{"compound": "CsGeTaS5", "space_group": "P-1, triclinic", "system": "ε_biax = +2.4% in the (001) plane", "method": "r2SCAN", "cell volume per atom [Å^3/atom]": 28}
{"compound": "Fe6SiN2", "space_group": "P-31m", "system": "at 15 GPa", "method": "r2SCAN", "calculated energy band gap [eV]": 0.0}
{"compound": "LiLuTe2", "space_group": "R-3m, rhombohedral", "method": "WC", "calculated minimum vertical band gap [eV]": 2.248}
{"compound": "LiCdBN2", "space_group": "I-4m2", "method": "r2SCAN+rVV10", "cell volume per atom [Å^3/atom]": 15}
{"compound": "IrPd8", "space_group": "I4/mmm", "method": "PBEsol+DMFT", "largest long-lived d-shell local moment in the paramagnetic state [Bohr magnetons]": 0.081, "maximum equal-time d-shell moment [Bohr magnetons]": 0.743, "mass enhancement factor": 1.111}
{"compound": "LiIn5S4Se4", "space_group": "P-42m, tetragonal", "system": "under uniaxial strain of +1% in the [110] direction", "method": "r2SCAN", "cell volume per atom [Å^3/atom]": 27}
{"compound": "Ba2IrO6", "space_group": "Fm-3m, cubic", "method": "optB86b-vdW", "electronic density of states near the Fermi level (within about 0.2 eV) [states/eV per atom]": 0.629}
{"compound": "NbRu5NiAl5", "space_group": "I-4m2, tetragonal", "method": "optB86b-vdW", "electronic density of states near the Fermi level (within about 0.4 eV) [states/eV per atom]": 0.479}
{"compound": "Sn2BiPSe5", "space_group": "Cmc2_1, orthorhombic", "method": "HSE06", "calculated energy band gap [eV]": 0.0}
{"compound": "alpha-cristobalite SiO2", "system": "+2.25% [001]/[100] shear strain", "method": "PET-OMat-S+D3(BJ) (machine-learned potential)", "energy relative to the unstrained structure [meV per atom]": 1.492, "shear stress τ [GPa]": 1.533}
{"compound": "W3Ta7", "space_group": "C2/m, monoclinic", "method": "BEEF-vdW", "cell volume per atom [Å^3/atom]": 18}
{"compound": "VNi5As", "space_group": "P4/mmm, tetragonal", "method": "SevenNet-0 (machine-learned potential)", "cell volume per atom [Å^3/atom]": 12}
{"compound": "rock-salt NpP", "method": "r2SCAN", "cell volume per atom [Å^3/atom]": 23}
{"compound": "Na4ZnAs2", "space_group": "R-3m, rhombohedral", "method": "HSE06", "cell volume per atom [Å^3/atom]": 27}
{"compound": "VWB4", "space_group": "Pmma", "method": "PBEsol+DMFT", "largest long-lived d-shell local moment in the paramagnetic state [Bohr magnetons]": 0.214, "maximum equal-time d-shell moment [Bohr magnetons]": 1.799, "mass enhancement factor": 1.153}
{"compound": "AuS", "space_group": "P2_1/c, monoclinic", "method": "LDA", "remark": "doubtful: it relaxed to a cell whose proportions differ from the given one's by over 8%", "cell volume per atom [Å^3/atom]": 18}
{"compound": "Zr3CO", "space_group": "R-3, rhombohedral", "method": "SevenNet-0 (machine-learned potential)", "second-order elastic constant C44 [GPa]": 42.09, "Hill-averaged Poisson ratio": 0.365, "longitudinal sound speed in the polycrystalline material [km s⁻¹]": 5.654, "transverse elastic wave velocity in the polycrystal [km s⁻¹]": 2.608, "elastic Debye temperature θD [K]": 353.7}
{"compound": "In6NSb2PAs2", "space_group": "Cm, monoclinic", "system": "ε_biax = +1.2% in the (001) plane", "method": "MACE-MPA-0 (machine-learned potential)", "cell volume per atom [Å^3/atom]": 29}
{"compound": "Al2Se5", "space_group": "C2/m, monoclinic", "system": "at 4.5 GPa", "method": "r2SCAN+D3(BJ)", "remark": "doubtful", "hole effective mass (harmonic mean over directions) [m_e]": 0.804}
{"compound": "KLiTlBi", "space_group": "R3m, rhombohedral", "method": "MVS", "hole effective mass (harmonic mean over directions) [m_e]": 0.383}
{"compound": "NaInSnTe4", "space_group": "I-4, tetragonal", "method": "HSE06", "calculated minimum vertical band gap [eV]": 2.197, "hole effective mass (harmonic mean over directions) [m_e]": 1.124}
{"compound": "C10H8N2", "space_group": "P2_1/c, monoclinic", "system": "under uniaxial strain of +3% in the [001] direction, other dimensions fixed", "method": "HSE06+D3", "calculated energy band gap [eV]": 4.2}
{"compound": "C16H12Se2", "space_group": "P2_1/c, monoclinic", "method": "HSE06+D3", "calculated minimum vertical band gap [eV]": 2.316, "hole effective mass (harmonic mean over directions) [m_e]": 3.865}
{"compound": "pyrochlore Y2V2O7", "system": "at 6 GPa", "method": "r2SCAN", "unit-cell parameter a [Å]": 9.912, "ρ_calc [g/cc]": 5.343, "average nearest-neighbor distance [Å]": 1.977, "minimum distance from Y to its nearest neighbors [Å]": 2.146, "longest Y bond length in the first coordination shell [Å]": 2.146, "relative change in volume ΔV/V0 [%]": -2.653, "measured": "Y2V2O7 (Fd-3m) at ambient pressure: a = 10.014 Å (X-ray diffraction)"}